Compound	Symmetry	System	Method	Remark	Highest Γ-point phonon frequency [1/cm]	experiment
elemental nitrogen (N)	#15	at 6 GPa	PBEsol+D3(BJ)	without LO-TO splitting	2446	N2 (Pa-3) at ambient pressure: highest zone-centre phonon 2328 cm⁻¹ (Raman)
Mo4W5	#164	+4.5% shear strain between [1-100] and [0001]	EAM (force field)	without LO-TO splitting	257	-
Ni2AuCd	P4/mmm	+0.5% uniaxial strain along [100]	r2SCAN	without LO-TO splitting	223	-
TaPt2	Immm	at 12 GPa	r2SCAN	without LO-TO splitting	186	-
Al3As2GaP2	#38	+0.8% uniaxial strain along [100]	PBEsol	without LO-TO splitting	417	-
AgGaS4Zn2	#121	-	PET-OMat-S (machine-learned potential)	without LO-TO splitting	339	-
InNi3	#221	+2% uniaxial strain along [110]	HSE06	without LO-TO splitting	252	-
C5NbSi4	#44	-	r2SCAN	without LO-TO splitting	870	-
Ag2GeHgSSe3	#8	+1% biaxial strain in the (001) plane, other dimensions held	r2SCAN	without LO-TO splitting	345	-
Mo2Si	I4/mcm	on the lattice of Ta2Si	PBEsol	without LO-TO splitting	409	-
aluminium monoselenide (AlSe)	#166	-	HSE06+D3(BJ)	without LO-TO splitting	480	-
Cu2NiW	#123	-	r2SCAN	without LO-TO splitting	227	-